Calculated properties

Cu1 In1 Te2 [I-42d, #122], ε_biax = +2.25% in the (110) plane / PBE+D4 / average volume per atom: 31 Å³/atom; vs measured: unstrained Cu1 In1 Te2 (I-42d): volume = 29.33 Å³/atom (diffraction)
Ag1 Cu2 Sn1 [Fm-3m, #225], ε_biax = +1.5% in the (001) plane / WC / average volume per atom: 15 Å³/atom
alpha-GeTe [R3m, #160] / DFT (PBEsol) / average volume per atom: 26 Å³/atom; vs measured: GeTe (Fm-3m): volume = 26.81 Å³/atom (diffraction)
Co1 Cu1 Zr4 [I422, #97] / MACE-MPA-0 (machine-learned potential) / average volume per atom: 19 Å³/atom
Mg2 Ni1 [Fm-3m, #225] / EAM (force field) / average volume per atom: 22 Å³/atom; vs measured: Mg2 Ni1 (P6222): volume = 17.25 Å³/atom (diffraction)
CaTaTe3 [P63/mmc] / DFT (PBEsol) / average volume per atom: 29 Å³/atom
Co1 Fe1 Mn1 Pd1 [Pmmm, #47] / DFT (PBEsol) / average volume per atom: 13 Å³/atom
Ag1 I3 K1 Li1 [Pmm2, #25] / PBE+D3 / average volume per atom: 36 Å³/atom
Nb2 O10 P1 V1 [Pm, #6] / DFT (PBE) / average volume per atom: 15 Å³/atom
hcp Cs / PBE+D3(BJ) / average volume per atom: 117 Å³/atom; vs measured: Cs (Im-3m): volume = 110.45 Å³/atom (5 K, diffraction)
PtCuAl [P3m1], at 9 GPa / EAM (force field) (remark: doubtful: it relaxed to a cell whose proportions differ from the given one's by over 8%) / average volume per atom: 13 Å³/atom
As1 Nb1 [P-6m2, #187] / PET-OMat-S (machine-learned potential) / average volume per atom: 18 Å³/atom; vs measured: As1 Nb1 (I41md): volume = 17.39 Å³/atom (diffraction)